First-principles data

- tetragonal iron cobalt magnesium carbide (Fe3Co3Mg2C2) (P4mm, tetragonal), lattice parameters set to Fe3Co3Zn2C2 values: GGA-PBEsol computed energy band gap 0.00 eV
- WVO4 (P-421m): rVV10+U computed energy band gap 0.00 eV
- wurtzite GaSb (P63mc): GGA-PBEsol (remark: doubtful: the gap is so narrow that the bands may be crossed or inverted) computed energy band gap 0.02 eV; vs expt.: GaSb (P63mc): band gap = 0.84 eV (nanostructure, monochromated valence EELS onset)
- cubic ordered InP0.25As0.75 (P-43m, cubic): PBEsol+D3(BJ) computed energy band gap 0.00 eV
- Se1 Te1 Zr1, two-dimensional (2D) nanosheet, lattice parameters set to TiSeTe values: GGA-PBEsol computed energy band gap 0.00 eV
- cubic SrTiO3 (Pm-3m), on the lattice of BaTiO3: optB88-vdW computed energy band gap 1.70 eV; vs expt.: unstrained SrTiO3 (perovskite, Pm-3m): band gap = 3.3 eV
- orthorhombic strontium lead titanium oxide (SrPbTi2O6) (Pmm2, orthorhombic): PBE0 computed energy band gap 4.58 eV; vs expt.: Pb0.5Sr0.5TiO3 (alloy): optical gap = 3.55 eV (film)
- monoclinic hafnium zirconium sulfide (Hf2ZrS6) (C2/m, monoclinic), +1% (001) biaxial strain: LDA computed energy band gap 0.66 eV
- monoclinic aluminum niobium oxide (AlNbO4) (P2_1/c, monoclinic): HSE06@PBE computed energy band gap 3.60 eV
- frankdicksonite (BaF2), -3% (110) biaxial strain: HSE06@PBE computed energy band gap 8.72 eV; vs expt.: unstrained BaF2 (Fm-3m): band gap = 10.5 eV
- rhombohedral scandium vanadium carbide (ScVC2) (R-3m, rhombohedral), +2.4% (10-10) biaxial strain: GGA-PBE computed energy band gap 0.00 eV
- monoclinic ordered TaMoSe0.5Te3.5 (Pm, monoclinic), +0.75% (001) biaxial strain: LDA computed energy band gap 0.00 eV
- ilmenite KSbO3: PBE0@PBE computed energy band gap 5.39 eV
- Ni2GeSi (Pmc21), +4.5% shear strain between [010] and [001]: GGA-PBEsol computed energy band gap 0.00 eV
- rock-salt YN, ε_[110] = +1.6%, uniaxial: B3LYP computed energy band gap 1.60 eV; vs expt.: unstrained YN (Fm-3m): band gap = 1.5 eV
- Fe2AsI (P-6m2): GGA-PBEsol computed energy band gap 0.00 eV
- orthorhombic intermetallic NiIn4 (Ccce, orthorhombic), +2% (001) biaxial strain: GGA-PBEsol computed energy band gap 0.00 eV
- hexagonal tantalum zirconium sulfide (TaZrS4) (P-6m2, hexagonal), lattice parameters set to TaMoS4 values: LDA computed energy band gap 0.00 eV
- orthorhombic Ge1 Hf1 Si1 Ta1 (Pmn2_1, orthorhombic): r²SCAN computed energy band gap 0.00 eV
- wurtzite Si0.5Ge0.5, ε_[11-20] = -2.4%, uniaxial: PBE0 computed energy band gap 1.40 eV; vs expt.: Si0.5Ge0.5 (alloy, amorphous): optical gap = 1.45 eV (film, hydrogenated a-Si,Ge:H, about 50 at.% Ge, glow discharge, Tauc plot)
- orthorhombic hafnium niobium nitride (HfNb3N4) (Pmm2, orthorhombic): r2SCAN+rVV10 computed energy band gap 0.00 eV
- 4H-SiC, -3% [0001] uniaxial strain, lateral dimensions fixed: HSE computed energy band gap 3.01 eV; vs expt.: unstrained SiC (4H, P63mc): band gap = 3.3 eV (indirect)
- hexagonal Se1 Te1 W1 (P6_3mc, hexagonal), +2% [11-20] uniaxial strain, lateral dimensions fixed: GW (G₀W₀@PBE) computed energy band gap 0.97 eV
- alpha-PbO2-type SnO2: PBEsol0 computed energy band gap 3.27 eV; vs expt.: SnO2 (Pbcn): band gap = 3.74 eV (film, optical transmission)
- rhombohedral scandium bismuth aluminum oxide (Sc2BiAlO6) (R3, rhombohedral): GGA-PBE computed energy band gap 2.56 eV
- tetragonal ordered Hf0.75Ti0.25O2 (P-4m2, tetragonal), under 8 GPa: GGA-PBE computed energy band gap 2.35 eV
- monoclinic barium tin oxide (BaSn3O4) (Cm, monoclinic): GW (G₀W₀@PBEsol) computed energy band gap 1.20 eV
- Mg2SnSiN4 (I-4): vdW-DF-C09 computed energy band gap 2.27 eV
- monoclinic O4 Si1 Zr1 (P2/c, monoclinic), under 1.5 GPa: PBE0@PBE computed energy band gap 6.21 eV; vs expt.: O4 Si1 Zr1 (body-centred tetragonal, I41/amd) at ambient pressure: band gap = 6.5 eV (approximate)
- tetragonal tungsten sulfide (WS3) (P4/nmm, tetragonal), under 3 GPa: LDA computed energy band gap 0.00 eV
- Sn2Ge3SiN8 (Cm), +1.5% biaxial strain in the (001) plane: r²SCAN computed energy band gap 1.45 eV
- BaPbZrSnO6 (F-43m): r²SCAN computed energy band gap 3.59 eV